Simulation summary

Task: estimate the GGA-PBEsol result for KU2Te6 in Immm (+0.75% uniaxial strain along [001]).
Answer: V/N 32.5 Å³/atom

Task: estimate the r²SCAN result for Ga$_6$InN$_2$As$_5$ in Cm, no. 8.
Answer: V/N 19.6 Å³/atom

Experimentally, unstrained CdTe (F-43m) has a volume of 34.01 Å³/atom (diffraction).
Q: What does MACE-MPA-0+D3(BJ) (machine-learned potential) give for wurtzite CdTe in P63mc (+0.8% biaxial strain in the (10-10) plane)?
A: The V/N is 35.4 Å³/atom.

Q: What does r2SCAN+rVV10 give for TaNbVWTe8 in Cm (+4.5% biaxial strain in the (100) plane)?
A: The V/N is 27.7 Å³/atom.

In the lab, Bi3Se4 (R-3m) shows a volume of 29.67 Å³/atom (diffraction).
Q: What does r2SCAN+D3(BJ) give for Bi$_3$Se$_4$ in R-3m, no. 166?
A: The V/N is 29.1 Å³/atom.

Task: estimate the GGA-PBEsol result for Ag10Au2In3Ga in Pmmm.
Answer: V/N 17.4 Å³/atom

Task: estimate the r²SCAN result for CaN6 in Fddd.
Answer: V/N 13.2 Å³/atom

Q: What does r²SCAN give for CdPb2ZnO4 in Imm2?
A: The V/N is 19.0 Å³/atom.

Task: estimate the BEEF-vdW result for CaAgGa6 in P4/mmm (at 5 GPa).
Answer: V/N 19.5 Å³/atom

Q: What does WC give for CoNiP in P4/nmm, no. 129 (+3% biaxial strain in the (100) plane)?
A: The V/N is 10.9 Å³/atom.

Task: estimate the rev-vdW-DF2 result for ordered In$_{0.125}$Ga$_{0.875}$Te$_{0.25}$Se$_{0.75}$ in P3m1, no. 156 (at 6 GPa).
Answer: V/N 23.4 Å³/atom

Measurements on NbS (P63/mmc) find a volume of 15.42 Å³/atom (diffraction).
Task: estimate the AM05 result for NiAs-type NbS in P63/mmc.
Answer: V/N 15.1 Å³/atom

Q: What does WC give for Mg$_3$LiAg$_2$ in P4/mmm, no. 123?
A: The V/N is 18.3 Å³/atom.

Q: What does PET-OMat-S (machine-learned potential) give for CoC$_6$N$_6$H$_3$ in P-31m, no. 162?
A: The V/N is 12.8 Å³/atom.

Task: estimate the EAM (force field) result for Co5Pt6 in Immm (remark: doubtful: it relaxed to a cell whose proportions differ from the given one's by over 8%).
Answer: V/N 13.2 Å³/atom

Task: estimate the MACE-MPA-0 (machine-learned potential) result for thortveitite-type Sc$_2$Ge$_2$O$_7$.
Answer: V/N 12.9 Å³/atom